Simulation summary

r²SCAN+rVV10 run on As3Be4Na in No. 166 finished: harmonic mean of the directional hole effective masses = 0.335 m_0
DFT-r2SCAN run on Cs2I2ORb2 in No. 139 finished: maximum phonon frequency at Γ (simulation cell) = 243.1 cm⁻¹
PET-MAD-S 1.6 (machine-learned potential) run on Ba2O6PbZr in No. 225, ε = +1% along [111], all other strain components zero finished: strain energy = 1.113 meV/atom, longitudinal stress in uniaxial tension (+) or compression (−) = 2.326 GPa
DFT-PBEsol run on Hf2RuZr in No. 99 finished: volume per atom = 19.1 Å³/atom
r²SCAN+D3(BJ) run on thiophosphoryl fluoride in No. 31 (remark: doubtful: two programs disagree under rVV10) finished: volume per atom = 18.3 Å³/atom
DFT-r2SCAN run on CdP2 in I4122 finished: crystallographic density D_x = 4.303 g/cm3, nearest-neighbor distance averaged over all atoms = 2.345 Å, lattice parameter a = 7.750 Å, unit-cell parameter c = 4.481 Å, average bond length from P to its 4 closest atoms = 2.417 Å; vs experimental value: a = 7.683, c = 4.46 Å (X-ray diffraction); CdP2 (tetragonal): density = 4.19 g/cm³
DFT-PBEsol run on SnSi3O8 in Pmmm finished: bulk modulus K = 260 GPa
DFT-r2SCAN run on AlV4Zn5 in No. 1 finished: volume per atom = 13.7 Å³/atom
r²SCAN+rVV10 run on V6RuCo in Pm-3 finished: D(E) averaged from about 0.2 eV below to about 0.2 eV above E_F = 0.760 states/eV per atom
DFT-PBEsol run on AlAs2In3Sb2 in No. 160, biaxial ε_∥ = -2.4%, (0001) plane finished: D(E) averaged from about 0.2 eV below to about 0.2 eV above E_F = 0.047 states/eV per atom, strain energy = 11.34 meV/atom, mean biaxial stress (tension positive) = -2.608 GPa
evGW0@PBEsol run on AuOSY in No. 67 finished: theoretical E_gap = 0.84 eV
DFT-PBEsol run on B3N2P in No. 21 (remark: doubtful) finished: relative permittivity ε_r (electronic contribution, averaged over directions) = 6.859, directionally averaged lattice thermal conductivity κ_L at 300 K = 101.6 W/(m·K), mean κ_lat of the monoisotopic crystal at T = 300 K = 108.1 W/(m·K), zero-frequency electronic refractive index (directional average) = 2.619
DFT-PBEsol run on Al4As3InNP in No. 8 finished: modulus of rigidity (Hill average) = 42.22 GPa, polycrystalline Young's modulus (Hill) = 108.2 GPa, ν (Hill average) = 0.282, empirically predicted hardness H_V = 6.375 GPa, aggregate compressional wave velocity V_P = 5.886 km/s
DFT (LDA) run on CaFO in No. 12 (remark: doubtful: it includes the strain energy of another functional's geometry) finished: E_form = -3.31 eV/atom
DFT-PBEsol run on La3MnSb in No. 99 finished: D(E) averaged from about 0.2 eV below to about 0.2 eV above E_F = 0.659 states/eV per atom
DFT-r2SCAN run on BiK2Se4Y in No. 10 finished: maximum phonon frequency at Γ (simulation cell) = 192.4 cm⁻¹
DFT-r2SCAN run on Cu2O2ScTe2Y in No. 99 finished: theoretical minimum direct band gap = 1.371 eV
rigid-ion Morse (force field) run on rutile tin dioxide in No. 136, biaxial ε_∥ = +1.2%, (110) plane finished: strain energy = 5.357 meV/atom, mean biaxial stress (tension positive) = 5.817 GPa
DFT (LDA) run on GePb3Si10 in No. 160, in the Sn3GeSi10 lattice finished: theoretical E_gap = 0.00 eV
DFT-HSE06 run on GaY2 in No. 139 finished: volume per atom = 26.7 Å³/atom
rev-vdW-DF2 run on Ba2InSn3 in Cm (remark: doubtful: it includes the strain energy of another functional's geometry) finished: E_form = -0.59 eV/atom
SevenNet-l3i5 (machine-learned potential) run on AuK2LiS2 in No. 12 finished: modulus of rigidity (Hill average) = 5.12 GPa, polycrystalline Young's modulus (Hill) = 13.68 GPa, ν (Hill average) = 0.334, aggregate compressional wave velocity V_P = 2.553 km/s, transverse acoustic velocity v_T in polycrystalline form = 1.274 km/s, Debye temperature from elastic constants = 136.4 K
r²SCAN+D3(BJ) run on ClI5Ir2P3Rh in No. 8 (remark: doubtful: the gap is so narrow that the bands may be inverted) finished: harmonic mean of the directional hole effective masses = 0.559 m_0
r²SCAN+SOC run on GaPt10Sn in No. 2 finished: D(E) averaged from about 0.4 eV below to about 0.4 eV above E_F = 0.780 states/eV per atom